{"compound": "Rh3IrW2O12", "space_group": "Cmm2", "method": "r²SCANh", "computed least direct gap [eV]": 0.79, "density [g/cm³]": 9.11, "energy above competing phases [meV/atom]": 22}
{"compound": "WSiO3", "space_group": "Pmma", "method": "r²SCAN+U", "computed least direct gap [eV]": 2.75}
{"compound": "Ba2SiSb6", "space_group": "C2/c", "method": "r2SCAN meta-GGA", "computed least direct gap [eV]": 0.86}
{"compound": "InAl4N5", "space_group": "I-4", "method": "HSE06 hybrid DFT", "computed least direct gap [eV]": 4.16, "density [g/cm³]": 4.33, "energy above competing phases [meV/atom]": 59, "experiment": "Al0.8In0.2N (alloy, P63mc): band gap 4.44 eV (film, in the basal plane, 300 K, spectroscopic ellipsometry)"}
{"compound": "Ac4Ni3Pt2Hf5Ge4As2F10", "space_group": "R3m", "method": "HSE06 hybrid DFT", "computed least direct gap [eV]": 1.24, "density [g/cm³]": 9.70, "energy above competing phases [meV/atom]": 22}
{"compound": "Tl2Hg3Te4", "space_group": "C2/c", "method": "r²SCAN+rVV10", "computed least direct gap [eV]": 0.96, "experiment": "optical gap 0.9 eV (at an unstated temperature)"}
{"compound": "CuMoO4", "space_group": "C2/c", "method": "r²SCAN+U", "computed least direct gap [eV]": 2.44}
{"compound": "RhSbSe3", "space_group": "Pnma", "method": "HSE06 hybrid DFT", "computed least direct gap [eV]": 1.31, "computed band gap with spin-orbit coupling [eV]": 0.87}
{"compound": "NaAlTe2", "space_group": "I-42d", "method": "HSE06 hybrid DFT", "computed least direct gap [eV]": 3.09, "computed band gap with spin-orbit coupling [eV]": 2.90}
{"compound": "Sr3La2As4", "space_group": "Cmcm", "method": "r2SCAN meta-GGA", "computed least direct gap [eV]": 0.84}
{"compound": "MnFeO3", "space_group": "Cc", "method": "r²SCAN+U", "computed least direct gap [eV]": 1.46}
{"compound": "NiNbF8", "space_group": "P1", "method": "r²SCAN+U+rVV10", "computed least direct gap [eV]": 1.50}